| crystal | symmetry | case | theory | remark | result | experiment |
|---|---|---|---|---|---|---|
| ordered InP0.5As0.5 | I-42d, No. 122 | - | LDA | doubtful: so small a gap may close between the k-points | computed band gap 0.03 eV | - |
| BaO6SrZr2 | Pmm2, No. 25 | - | rigid-ion Morse (force field) | doubtful | bulk modulus 181 GPa | - |
| Pb2Rh | I4/mcm, No. 140 | - | r²SCAN | - | density of states within about 0.2 eV of the Fermi level 0.474 states/eV per atom | - |
| BiCuSeTe | Pmc21, No. 26 | +2% biaxial strain in the (100) plane | PBE | doubtful | density of states within about 0.2 eV of the Fermi level 0.095 states/eV per atom | - |
| Mo2SSe2Te | P3m1, No. 156 | at 2 GPa | PBE+D3(BJ) | - | lowest optical phonon at the zone centre (negative if imaginary) 37.88 cm⁻¹ | - |
| BInN4Sc2 | Cm, No. 8 | +0.75% biaxial strain in the (010) plane | PBEsol | doubtful | mean electronic relative permittivity 8.272; long-wavelength refractive index (mean over directions) 2.876 | - |
| Ge4SiC3 | Pmm2 | - | r²SCAN | - | volume 14.4 Å³/atom | - |
| CsI6RbTe | F-43m, No. 216 | - | PBE | - | electron effective mass 0.31 m_e | - |
| InN5Sc2Y2 | I4/mmm, No. 139 | +1% biaxial strain in the (001) plane | SevenNet-l3i5 (machine-learned potential) | - | volume 13.5 Å³/atom | - |
| L21 MnRh2Ti | - | - | r2SCAN+rVV10 | doubtful | mean Fermi velocity 3.695 10⁵ m/s | - |
| ordered Ge0.375Si0.625 | Cm, No. 8 | - | GFN1-xTB (tight binding) | - | computed band gap 0.19 eV | - |
| Co2Ge8Ni3Pd3 | Pm, No. 6 | +1.6% biaxial strain in the (100) plane, other dimensions held | PBEsol | - | density of states within about 0.4 eV of the Fermi level 0.416 states/eV per atom | - |
| BGaP2 | P-6m2, No. 187 | - | rev-vdW-DF2 | - | lowest optical phonon at the zone centre (negative if imaginary) -206.9 cm⁻¹ | - |
| ordered Ga0.5Al0.5N | R-3m, No. 166 | - | PBE | doubtful: it includes the strain energy of another functional's geometry | formation energy -0.56 eV/atom | - |
| Ga2AlSb3 | Imm2 | +1% uniaxial strain along [100] | PBE | - | volume 30.2 Å³/atom | - |
| Pd2Si | Fm-3m, No. 225 | - | PBEsol | - | density of states within about 0.2 eV of the Fermi level 0.604 states/eV per atom; mean Fermi velocity 5.530 10⁵ m/s | - |
| O6Sr2TaTi | Fm-3m, No. 225 | - | PBEsol | - | density of states at the Fermi level 0.207 states/eV per atom | - |
| defect chalcopyrite Ga2HgSe4 | I-4, No. 82 | +0.75% uniaxial strain along [001] | MS2 | - | computed band gap 1.36 eV | unstrained Ga2HgSe4 (I-4): band gap = 1.95 eV |
| Al2MoRh | P4/mmm, No. 123 | - | PET-OMat-S (machine-learned potential) | - | shear modulus (Hill average) 68.55 GPa; Young's modulus (Hill average) 181.3 GPa; elastic constant C11 293.6 GPa; elastic constant C12 67.53 GPa; elastic constant C13 141.2 GPa; elastic constant C33 249.0 GPa | - |
| F2Pb | P212121, No. 19 | +2.25% shear strain between [100] and [010] | PBEsol | doubtful | hole mass (harmonic mean over directions) 2.915 m_e | - |
| CoSn2 | I4/mcm, No. 140 | - | SCAN | - | density of states within about 0.2 eV of the Fermi level 0.445 states/eV per atom | - |
| SnGe2Te3 | P1 | P1 order with 56% unlike pairs | optB88-vdW | - | energy relative to the Cm order -0.247 meV/atom | - |
| wurtzite AlAs | - | on the lattice of GaAs | GFN1-xTB (tight binding) | - | bulk modulus 34 GPa | unstrained AlAs (zincblende, F-43m): bulk modulus = 77 GPa |
| BeCd2O3 | Imm2, No. 44 | - | PBE | - | formation energy -1.45 eV/atom | - |
| BiInSr | P63/mmc, No. 194 | - | PBE | - | density of states within about 0.2 eV of the Fermi level 0.489 states/eV per atom | - |
| AlO6Pb2Ta | Fm-3m, No. 225 | on the lattice of ScPb2TaO6 | PBEsol | - | electron effective mass 0.28 m_e | - |
| ordered Sn0.5Ge0.5Se2 | - | two-dimensional crystal, on the lattice of SnGeS4 | PBE | - | density of states within about 0.2 eV of the Fermi level 0.218 states/eV per atom | - |
| ordered GaP0.4As0.6 | Cm, No. 8 | - | GFN1-xTB (tight binding) | - | volume 23.3 Å³/atom | - |
| BrFTl2 | P4/mmm, No. 123 | - | PBEsol | - | lowest optical phonon at the zone centre (negative if imaginary) -116.8 cm⁻¹ | - |
| CdGe2Cl6 | P-3m1 | - | rVV10 | without LO-TO splitting | highest zone-center phonon 254 cm-1 | - |
| PdPtSi | F-43m, No. 216 | - | PBEsol | doubtful: it includes the strain energy of another functional's geometry | formation energy -0.71 eV/atom | - |
| Al2AsGaP2 | Cm, No. 8 | - | GFN1-xTB (tight binding) | without LO-TO splitting | highest zone-center phonon 400 cm-1 | - |